Ti₃Ru₄Al in Pmmm by LDA (remark: doubtful: it includes the strain energy of another functional's geometry) -> heat of formation -0.8 eV per atom
ZrRuNiSi₂ in I4̄m2 by r2SCAN-L -> density of states N(E) averaged over approximately E_F ± 0.2 eV 0.481 states/eV per atom
CaGa₂As₂O₇ in R32 by HSE06 -> volume 15 A^3/atom
Mn₂RhB₂ in Cmmm by SevenNet-0 (machine-learned potential) (remark: doubtful: it relaxed to a cell whose proportions differ from the given one's by over 8%) -> lowest Γ-point phonon frequency excluding acoustic modes (imaginary reported as negative) 74.24 cm⁻¹
Au₂CdGeSe₂S₂ in P1 by HSE06 -> volume 26 A^3/atom
LaGd₂In in P4/mmm by MACE-MPA-0 (machine-learned potential) (remark: not the ground state) -> arithmetic mean of the Voigt and Reuss shear moduli 25.31 GPa, Hill Young's modulus E_H 64.16 GPa, C11 71.34 GPa, C12 23.28 GPa, C13 39.43 GPa, C33 69.83 GPa
iron monoaluminide in Imma, +2% isotropic strain within the (001) plane by r2SCAN -> density of states N(E) averaged over approximately E_F ± 0.2 eV 0.535 states/eV per atom, average band velocity magnitude at E_F 4.090 10⁵ m/s, spin polarisation near the Fermi level -52.46 %, largest on-site spin moment 2.481 Bohr magnetons, E_strain 8.732 meV/atom, average in-plane stress (tensile positive) 5.316 GPa [observed: unstrained FeAl (Pm-3m): ordered moment 0 μB (for Fe)]
MgZnSe2 in P3m1 by MVS -> conduction-band effective mass 0.20 m_e
TaMoCoPt in P-1 by HSE06 -> calculated energy band gap 0.0 eV
AlGa₂P₂Sb in Cm, -2% isotropic strain within the (100) plane by PET-OMAD-S (machine-learned potential) -> E_strain 8.010 meV/atom, average in-plane stress (tensile positive) -2.861 GPa
Li₂RhSb in F4̄3m by PBEsol (remark: without LO-TO splitting) -> ω_max(Γ) 398 cm⁻¹
LaCu₄In in Cmmm by HSE06 -> heat of formation -0.2 eV per atom
Li₂SnI₆ in R3̄ by LDA -> lowest Γ-point phonon frequency excluding acoustic modes (imaginary reported as negative) 55.23 cm⁻¹
TaNb2W3 in P4/mmm by PBEsol+DMFT -> largest persistent d-electron local moment in the paramagnet 0.000 Bohr magnetons, largest instantaneous d-shell magnetic moment 1.703 Bohr magnetons, mass enhancement factor 1.022
MgZn4S5 in I-4, on the lattice of MgZn4Se5 by B3PW91 -> calculated energy band gap 3.2 eV
HgP₂ in Pna2₁, ε_[001] = -0.75%, uniaxial by PBEsol -> static relative permittivity 16